Calculated properties

In the lab, Ga2O3 (R-3c) shows a smallest direct gap of 5.3 eV (α (corundum)). DFT-PBE predicts that corundum-type Ga₂O₃ has a calculated lowest direct bandgap of 2.426 eV.
As measured, unstrained TiN (Fm-3m) has a plasma energy of 7 eV. DFT-PBE gives TiN (space group Fm-3m) (on the lattice of TiC) an average DOS within approximately ±0.2 eV of the Fermi level of 0.468 states/eV per atom, a mean Fermi velocity ⟨v_F⟩ of 6.498 10⁵ m/s, an orientationally averaged unscreened plasma frequency of 7.259 eV and a bulk resistivity × MFP, directional mean of 6.297 10⁻¹⁶ Ω m².
Measurements on ZrCoBi (F-43m) find a = 6.174 Å (polycrystal, X-ray diffraction). DFT-PBEsol predicts that ZrCoBi (space group F4̄3m, #216) has a cell parameter a of 6.140 Å, a crystallographic density D_x of 10.30 g/cm^3 and an average nearest-neighbor distance ⟨d_NN⟩ of 2.659 Å.
DFT-r2SCAN gives In₂Sn (space group Fm3̄m, #225) a ΔH_f of 0.05 eV/atom.
DFT-PBE predicts that C15 LaRh2 (space group Fd-3m) (on the lattice of LaPt2) (remark: doubtful) has an average DOS within approximately ±0.2 eV of the Fermi level of 0.602 states/eV per atom.
DFT (LDA) gives GaBSb₂ (space group P4̄m2, #115) a cell volume per atom of 22.1 Å^3/atom.
PET-OMat-S (machine-learned potential) gives defect chalcopyrite HgAl₂S₄ a directionally averaged lattice thermal conductivity κ_L at room temperature of 2.411 W m⁻¹ K⁻¹, a phonon thermal conductivity perpendicular to the c-axis at room temperature of 2.308 W m⁻¹ K⁻¹, a lattice thermal conductivity in the c direction at room temperature of 2.618 W m⁻¹ K⁻¹ and an orientation-averaged phonon thermal conductivity at room temperature for isotopically pure material of 2.422 W m⁻¹ K⁻¹.
When unstrained ZnTe (P63mc) is measured, the volume is 27.59 Å³/atom (diffraction). Stillinger-Weber (force field) gives hexagonal ZnTe (space group P6₃mc, #186) (under biaxial strain of -3.6% in the (0001) plane) a cell volume per atom of 27.3 Å^3/atom.
PET-OMat-S (machine-learned potential) predicts that AgCuIn (space group F4̄3m, #216) has a ΔH_f of 0.09 eV/atom.
When unstrained InP (zinc blende, F-43m) is measured, the highest zone-centre phonon is 302 cm⁻¹ (confocal micro-Raman). DFT-PBEsol gives zinc-blende InP (space group F4̄3m, #216) (-1% uniaxial strain parallel to [111]) (remark: without LO-TO splitting) a highest-frequency Γ mode without LO–TO splitting of 299 cm-1.
DFT-PBEsol predicts that BaAlGa (space group P6̄m2, #187) has a lowest q = 0 optical phonon frequency ν_opt (minus sign if imaginary) of 85.51 cm-1, a phonon contribution to the basal-plane electrical resistivity at room temperature of 91.21 μΩ·cm, a c-axis electron-phonon resistivity at room temperature of 236.3 μΩ·cm, a λ_ep of 0.642 and an electron mean free path at room temperature of 3.031 nm.
rSCAN gives ScInN₂ (space group P4̄m2, #115) (under biaxial strain of +0.5% in the (001) plane) a calculated VBM–CBM gap of 1.65 eV.
Measurements on AlN (P63mc) at ambient pressure find a volume of 10.43 Å³/atom (diffraction). DFT-PBE predicts that wurtzite AlN (under 1.5 GPa) has a cell volume per atom of 10.6 Å^3/atom.
In the lab, AgCl (Fm-3m) shows a band gap of 3.0 eV. rSCAN predicts that B1 AgCl has a calculated VBM–CBM gap of 1.39 eV.
In the lab, Cd0.5Zn0.5S0.5Se0.5 (wurtzite, P63mc) shows a band gap of 2.45 eV (film, 300 K, optical transmission). DFT-PBE predicts that CdZnSSe (space group R3m) has a calculated lowest direct bandgap of 1.223 eV.
In experiments on MgZnO2 (alloy, P63mc), the band gap is 4.5 eV (film). AM05+U gives MgZnO₂ (space group P4/mmm, #123) (sheared by +1.5% between the [001] and [100] axes) a calculated VBM–CBM gap of 2.44 eV.